MgO by PBE => volume 9.6 A^3/atom; vs observed: volume = 9.28 Å³/atom (77 K, diffraction)
WZrSi2 (space group #187) by r2SCAN+rVV10 => volume 17.2 A^3/atom
Nb2VC (space group #194) by LDA (remark: not the ground state; doubtful) => volume 13.6 A^3/atom
fluorite-type LaH2 (space group Fm-3m), -1.5% biaxial strain in the (001) plane by PBE => volume 14.9 A^3/atom; vs observed: unstrained LaH2 (Fm-3m): volume = 15.09 Å³/atom (diffraction)
HfZrCN (space group P3m1) by SevenNet-l3i5 (machine-learned potential) => volume 12.6 A^3/atom
carobbiite (KF) by r2SCAN => volume 18.8 A^3/atom; vs observed: volume = 19.11 Å³/atom (diffraction)
α-Li2O, at 8 gigapascals by rigid-ion Morse (force field) => volume 7.8 A^3/atom; vs observed: Li2O (Fm-3m) at ambient pressure: volume = 8.18 Å³/atom (diffraction)
AlB2-type HfB2, at 5 gigapascals by PET-MAD-S 1.6 (machine-learned potential) => volume 9.5 A^3/atom; vs observed: HfB2 (P6/mmm) at ambient pressure: volume = 9.90 Å³/atom (diffraction)